{"compound": "rutile RuO2", "method": "DFT (PBEsol)", "volume [Å³/atom]": 10.3, "measured": "volume = 10.46 Å³/atom (diffraction)"}
{"compound": "Sr3(BO3)2", "space_group": "#167", "method": "r2SCAN meta-GGA", "maximum directional lattice thermal conductivity at room temperature from the Boltzmann transport equation with r2SCAN [W/(m·K)]": 1.32}
{"compound": "NaNi2IO6", "space_group": "#146", "method": "r2SCAN+U", "K0 [GPa]": 127}
{"compound": "Mg7Au2In", "space_group": "#139", "system": "(100) slab", "method": "r2SCAN+rVV10", "γ_surf [J m⁻²]": 0.96}
{"compound": "LiLa3Ti2O9", "space_group": "#14", "method": "r2SCANh, of the electrons alone, at long wavelengths", "birefringence Δn": 0.014, "optical index n": 2.189}
{"compound": "ThNiHg", "space_group": "#63", "method": "r2SCAN, with independent particles", "film extinction coefficient at 248 nm": 2.55, "248 nm refractive index (RI) of the film": 1.48}
{"compound": "Na3VO4", "space_group": "#121", "method": "r2SCAN meta-GGA", "enthalpy of formation [eV/atom]": -2.34, "measured": "Na3VO4 (phase not stated): formation enthalpy = -1757.9 kJ/mol (298 K)"}
{"compound": "CsAg6Cl12", "space_group": "#148", "method": "r2SCAN+rVV10", "volume [Å³/atom]": 24.4}
{"compound": "Ag2HgGeTe3S", "space_group": "#8", "method": "HSE06 hybrid DFT", "computed minimum direct band gap [eV]": 0.75}
{"compound": "YAlSe3", "space_group": "#6", "method": "Boltzmann equation in r2SCAN", "relative coherence contribution to the lattice thermal conductivity at room temperature (BTE, r2SCAN) [%]": 7.00, "ratio of maximum to minimum directional lattice thermal conductivity at room temperature from the Boltzmann transport equation with the r2SCAN functional": 4.28, "κ_lat along the lowest-conductivity axis (T = 300 K, BTE, r²SCAN) [W/(m·K)]": 0.71, "mean phonon Γ/ω at room temperature (r2SCAN BTE) [%]": 3.30, "r2SCAN direction-averaged lattice thermal conductivity κL at room temperature [W/(m·K)]": 1.6}
{"compound": "Cu2SnTeS2", "space_group": "Cmc21", "method": "r2SCAN+rVV10", "total magnetic moment per atom [μ_B/atom]": 0.00}
{"compound": "FeCo3Al2", "space_group": "P4/mmm", "method": "revTPSS", "total magnetic moment per atom [μ_B/atom]": 0.85}
{"compound": "Fe2TiIn", "space_group": "#225", "system": "(211) slab", "method": "r2SCAN meta-GGA", "remark": "perhaps lowered by a distortion", "γ_surf [J m⁻²]": 1.53}
{"compound": "Ga2SiO5", "space_group": "#58", "method": "r2SCAN meta-GGA", "total magnetic moment per atom [μ_B/atom]": 0.00}
{"compound": "cubic Ti2C", "method": "r2SCAN+rVV10", "volume [Å³/atom]": 13.2}
{"compound": "Eu2RhH6", "space_group": "#225", "method": "r2SCAN meta-GGA", "K0 [GPa]": 54}
{"compound": "Cu2BeSnTe4", "space_group": "#82", "method": "r2SCANh", "volume [Å³/atom]": 27.0}
{"compound": "Dy4Tl5", "space_group": "#193", "method": "r2SCAN+rVV10", "enthalpy of formation [eV/atom]": -0.43}
{"compound": "TlY2CuS4", "space_group": "#63", "system": "gap: G0W0, wavelength: 248, thickness: 500", "method": "r2SCAN meta-GGA", "computed EP at the smallest direct gap [eV]": 0.00}
{"compound": "ScVNi2Sn2", "space_group": "#160", "method": "r2SCAN meta-GGA", "K0 [GPa]": 124}
{"compound": "Cu2Al2TeS3", "space_group": "#5", "system": "bands: hse06, direction: fastest, kelvin: 300, field: 100, length: 50, height: 0.1", "method": "ensemble Monte Carlo (on r2SCAN's valleys corrected by HSE06, with an input set by hand)", "remark": "with an input chosen by hand", "Monte Carlo electron mobility along the field [cm²/Vs]": 600}
{"compound": "Be2Si2Sb3P", "space_group": "C2", "method": "r2SCAN meta-GGA", "K0 [GPa]": 70}
{"compound": "Hf2N2S", "space_group": "Immm", "method": "an optimally tuned hybrid (PBE-based)", "tuned percentage of short-range HF exchange [%]": 16.8, "quadratic spread of the Wannier function used to tune the functional [Å²]": 1.95}
{"compound": "SrBi6V4O20", "space_group": "P-1", "method": "r2SCAN meta-GGA", "theoretical density [g cm⁻³]": 6.70, "E_compound − E_competing phases [meV atom⁻¹]": -16, "cohesive energy Ec [eV/atom]": 5.04}